| formula | space group | case | method | remark | result | experimental value |
|---|---|---|---|---|---|---|
| Zn$_2$RuTi$_3$ | P4/mmm, #123 | uniaxial [001] strain of +3% | r2SCAN meta-GGA | - | average DOS within approximately ±0.2 eV of the Fermi level 0.446 states/eV per atom; energy relative to the unstrained structure 3.878 meV/atom; uniaxial stress (tension positive) 2.790 GPa | - |
| Au$_3$Ag$_3$O$_4$ | R-3m, #166 | +3.6% [0001] uniaxial strain, lateral dimensions fixed | TASK | - | average DOS within approximately ±0.2 eV of the Fermi level 0.711 states/eV per atom | - |
| Ag$_3$Pt$_2$Sc$_2$Hf | Amm2, #38 | - | HSE06 hybrid DFT | - | average DOS within approximately ±0.2 eV of the Fermi level 0.426 states/eV per atom | - |
| Pb$_2$Pd$_4$Mg$_3$ | P-3m1, #164 | - | vdW-DF-cx | - | average DOS within approximately ±0.2 eV of the Fermi level 0.305 states/eV per atom | - |
| Ga$_2$B$_2$N$_3$As | P3m1, #156 | - | LAK | - | average DOS within approximately ±0.2 eV of the Fermi level 0.219 states/eV per atom | - |
| GeSiC | Ima2, #46 | at a pressure of 9 GPa | WC | - | average DOS within approximately ±0.2 eV of the Fermi level 0.355 states/eV per atom | - |
| Zn$_4$CuAg | C2/m, #12 | (100)-plane biaxial strain: -3% | HSE06 hybrid DFT | doubtful: it relaxed to a cell whose proportions differ from the given one's by over 8% | average DOS within approximately ±0.2 eV of the Fermi level 0.182 states/eV per atom; energy relative to the unstrained structure 5.935 meV/atom; average in-plane normal stress (+ tensile, − compressive) -1.580 GPa | - |
| Cu$_3$Co$_2$Zr$_3$ | P-62m, #189 | uniaxial [0001] strain of -2.25% | LAK | - | average DOS within approximately ±0.2 eV of the Fermi level 0.770 states/eV per atom | - |
| Rh | Fm-3m | +2% biaxial strain in the (110) plane | HISS | - | average DOS within approximately ±0.2 eV of the Fermi level 0.753 states/eV per atom; average Fermi velocity 8.688 10⁵ m/s; energy relative to the unstrained structure 19.28 meV/atom; average in-plane normal stress (+ tensile, − compressive) 11.40 GPa | - |
| Sc$_2$Sb | P4/nmm, #129 | - | DFT (PBEsol) | - | average DOS within approximately ±0.2 eV of the Fermi level 0.876 states/eV per atom | - |
| IrTa$_2$ | I4/mmm, #139 | uniaxial [001] strain of +1% | MS2 | - | average DOS within approximately ±0.2 eV of the Fermi level 0.895 states/eV per atom; average Fermi velocity 4.059 10⁵ m/s; energy relative to the unstrained structure 1.193 meV/atom; uniaxial stress (tension positive) 2.604 GPa | - |
| Co$_2$Ru$_3$ | I4/mmm, #139 | - | DFT-LDA | - | average DOS within approximately ±0.2 eV of the Fermi level 1.277 states/eV per atom; spin polarization near E$_F$ -8.72 %; highest spin magnetic moment among all atomic sites 0.981 Bohr magnetons; magneto-crystalline anisotropy energy per atom (positive values indicate an easy axis) -0.027 meV/atom; MAE density (easy axis if positive) -0.366 MJ/m³; μ$_{orb}$ of the most magnetic element 0.041 Bohr magnetons | - |
| Co$_6$MnV | P-6m2, #187 | - | HISS | - | average DOS within approximately ±0.2 eV of the Fermi level 0.479 states/eV per atom | - |
| L10 NiFe | P4/mmm | +3.38% shear strain between [001] and [100] | PBEsol+SOC | - | average DOS within approximately ±0.2 eV of the Fermi level 0.638 states/eV per atom; highest spin magnetic moment among all atomic sites 2.528 Bohr magnetons; magnitude of the largest atomic orbital magnetic moment 0.046 Bohr magnetons | unstrained NiFe (alloy, Fm-3m): ordered moment 2.6 μB (for Fe, neutron diffuse scattering) |
| PtVTiSe$_6$ | Cm, #8 | - | rev-vdW-DF2 | - | average DOS within approximately ±0.2 eV of the Fermi level 0.369 states/eV per atom; spin polarization near E$_F$ 73.59 %; highest spin magnetic moment among all atomic sites 1.017 Bohr magnetons | - |
| V$_4$C$_2$AsSe | P-6m2, #187 | - | DFT (PBEsol) | - | average DOS within approximately ±0.2 eV of the Fermi level 0.675 states/eV per atom | - |
| Zr3NbFe2 | P4/mmm | on the lattice of Ti3NbFe2 | HISS | - | average DOS within approximately ±0.2 eV of the Fermi level 0.338 states/eV per atom | - |
| CdNi$_3$ | Pmm2, #25 | - | HSEsol | - | average DOS within approximately ±0.2 eV of the Fermi level 0.300 states/eV per atom; spin polarization near E$_F$ -15.25 %; highest spin magnetic moment among all atomic sites 0.924 Bohr magnetons | - |
| BiBaO$_3$ | P-1, #2 | - | vdW-DF2 | - | average DOS within approximately ±0.2 eV of the Fermi level 0.057 states/eV per atom | - |
| V3Cr3Sb2 | R32 | - | DFT (PBEsol) | - | average DOS within approximately ±0.2 eV of the Fermi level 0.788 states/eV per atom | - |
| anti-CdI2-type Ti$_2$O | P-3m1, #164 | +6.75% shear, axes [0001] and [1-100] | HSE06 hybrid DFT | - | average DOS within approximately ±0.2 eV of the Fermi level 0.240 states/eV per atom; average Fermi velocity 5.705 10⁵ m/s | - |
| 1T-SiTe$_2$ | - | - | HSE06 hybrid DFT | - | average DOS within approximately ±0.2 eV of the Fermi level 0.328 states/eV per atom; average Fermi velocity 5.443 10⁵ m/s | - |
| RhMo | P4/mmm, #123 | - | r2SCAN meta-GGA | - | average DOS within approximately ±0.2 eV of the Fermi level 0.489 states/eV per atom; average Fermi velocity 7.598 10⁵ m/s | - |
| rock-salt InAs | Fm-3m | - | BLYP | - | average DOS within approximately ±0.2 eV of the Fermi level 0.715 states/eV per atom; average Fermi velocity 7.222 10⁵ m/s | - |